{"compound": "AgHg2GaS4", "space_group": "I-42m", "method": "r2SCAN meta-GGA", "volume [Å3/atom]": 23.7}
{"compound": "Cu4NiGe2S7", "space_group": "C2, No. 5", "method": "r2SCAN meta-GGA", "volume [Å3/atom]": 18.0}
{"compound": "MnSnI4", "space_group": "C2/m, No. 12", "method": "r²SCAN+U+rVV10", "volume [Å3/atom]": 37.6}
{"compound": "Mn0.733Zn0.267Ni", "space_group": "Pm-3m, No. 221", "system": "disordered solid solution", "method": "r2SCAN meta-GGA", "volume [Å3/atom]": 12.2}
{"compound": "CdSe6Br2", "space_group": "C2/m, No. 12", "method": "r²SCAN+rVV10", "volume [Å3/atom]": 27.6}
{"compound": "BaMnAsF", "space_group": "P4/nmm, No. 129", "method": "r2SCAN meta-GGA", "volume [Å3/atom]": 21.9}
{"compound": "(Sr0.9Ca0.1)2CuO3", "space_group": "Immm, No. 71", "system": "disordered solid solution", "method": "r2SCAN meta-GGA", "volume [Å3/atom]": 14.3}
{"compound": "Ca3Pd4As4", "space_group": "Immm, No. 71", "method": "r2SCAN meta-GGA", "volume [Å3/atom]": 20.1}
{"compound": "MnIBr4", "space_group": "C2/c", "method": "r²SCAN+U+rVV10", "volume [Å3/atom]": 32.9}
{"compound": "KGaGe2F8", "space_group": "P-1, No. 2", "method": "r²SCAN+rVV10", "volume [Å3/atom]": 14.8}
{"compound": "ZnBrCl", "space_group": "Pmm2, No. 25", "method": "r²SCAN+rVV10", "volume [Å3/atom]": 26.0}
{"compound": "Ni0.25Zn0.75Pt", "space_group": "P4/mmm, No. 123", "system": "disordered solid solution", "method": "r2SCAN meta-GGA", "volume [Å3/atom]": 13.9}
{"compound": "Cr0.75Zn0.25Pt3", "space_group": "Pm-3m", "system": "random alloy", "method": "r2SCAN meta-GGA", "volume [Å3/atom]": 14.8}
{"compound": "LaSc0.75Pd0.25O3", "space_group": "Pnma, No. 62", "system": "disordered solid solution", "method": "r2SCAN meta-GGA", "volume [Å3/atom]": 13.3}
{"compound": "C8H7EuO9S", "space_group": "P-1, No. 2", "method": "r²SCAN+rVV10", "volume [Å3/atom]": 10.6}
{"compound": "Na8Ga2O7", "space_group": "P21/c", "method": "r2SCAN meta-GGA", "volume [Å3/atom]": 13.1, "measured": "volume 13.38 Å³/atom (diffraction)"}